Calculated properties

beta-MnNi
functional: DFT (PBE)
atomic volume: 12 Å^3/atom
experimental value: volume = 13.23 Å³/atom (diffraction)

NiPtGeSi (Pmn2₁), biaxial ε∥ = +2.4%, (001) plane
functional: DFT (PBEsol)
computed bandgap energy: 0.0 eV

copper (Cu)
functional: r2SCAN meta-GGA
electronic DOS in a window of about ±0.2 eV centered on the Fermi energy: 0.285 states/eV per atom
avg. Fermi velocity vF: 11.64 10⁵ m/s

BeLiN (P2₁/c)
functional: HSEsol
computed minimum direct band gap: 4.077 eV

GaSr₆N₅ (P6₃/mcm)
functional: PBEsol+D3
remark: doubtful: it includes the strain energy of another functional's geometry
formation energy per atom: -1.0 eV atom⁻¹

ordered Hf₀.₂Zr₀.₈O₂ (I4/mmm), (001)-plane biaxial strain: -2.25%, cell clamped out of plane
functional: SCAN
me*: 0.75 m0

rutile-type ruthenia
functional: r2SCAN meta-GGA
electronic DOS in a window of about ±0.2 eV centered on the Fermi energy: 0.491 states/eV per atom

Pt3Zn3AlIn (Amm2)
functional: DFT (PBE)
formation energy per atom: -0.4 eV atom⁻¹

tetramanganese nitride (Mn₄N) (Pm3̄m)
functional: DFT (PBE)
remark: doubtful
electronic DOS in a window of about ±0.2 eV centered on the Fermi energy: 0.997 states/eV per atom
spin polarization near EF: 56.53 %
maximum site-projected spin moment: 3.222 μB
experimental value: ordered moment = 3.53 μB (ε, for Mn, 300 K, corner site Mn I (0,0,0), neutron diffraction)

Cs2CuInI6 (Fm-3m), at 2 GPa
functional: DFT (PBE)
remark: without LO-TO splitting
highest-frequency Γ mode without LO–TO splitting: 131 cm⁻¹

NaBiF4 (R-3m)
functional: PBE+D3
atomic volume: 16 Å^3/atom

VNbTiN₃ (C2/c)
functional: revTPSS
remark: doubtful: it includes the strain energy of another functional's geometry
ΔE vs. Imm2 order: 8.963 meV atom⁻¹

TiPbO₂Te (P4/mmm)
functional: DFT (PBE)
c44: 12.20 GPa
polycrystalline Poisson's ratio ν (Hill average): 0.307

Sn₂Pd₃Ni₃ (Pmm2)
functional: DFT (PBE)
electronic DOS in a window of about ±0.2 eV centered on the Fermi energy: 0.587 states/eV per atom

AlIr₂Si₂ (P3̄m1)
functional: MACE-MPA-0 (machine-learned potential)
incompressibility: 207 GPa

Li4Ag2ZnGe (R3m)
functional: DFT (PBEsol)
atomic volume: 15 Å^3/atom

WMo3Se8 (Imm2)
functional: rev-vdW-DF2
computed bandgap energy: 0.8 eV

berlinite (aluminium orthophosphate)
functional: DFT-LDA
me*: 0.52 m0

LiHSbNbO₆ (R3)
functional: SevenNet-l3i5+D3(BJ) (machine-learned potential)
remark: without LO-TO splitting
highest-frequency Γ mode without LO–TO splitting: 1263 cm⁻¹

body-centered cubic elemental tantalum
functional: optB86b-vdW
electronic DOS in a window of about ±0.2 eV centered on the Fermi energy: 1.335 states/eV per atom
avg. Fermi velocity vF: 6.021 10⁵ m/s
shear modulus (VRH average): 68.77 GPa
Hill-averaged Young's modulus: 185.6 GPa
c11: 280.4 GPa
c12: 167.8 GPa
experimental value: shear modulus = 69.2 GPa (bcc, polycrystal, 298 K), Young's modulus = 186 GPa (bulk), C11 = 267 GPa (single crystal, 300 K), C12 = 161 GPa (single crystal, 300 K)

MnP-type platinum monosilicide
functional: SCAN
electronic DOS in a window of about ±0.2 eV centered on the Fermi energy: 0.221 states/eV per atom

1T-VCl2 (P-3m1)
functional: r2SCAN meta-GGA
remark: not the ground state
maximum site-projected spin moment: 2.563 μB

Mg₂AsBr (P3m1)
functional: HSE06 hybrid DFT
computed minimum direct band gap: 0.280 eV

PbZr₂Si₃ (C2/m)
functional: DFT (PBEsol)
computed bandgap energy: 0.0 eV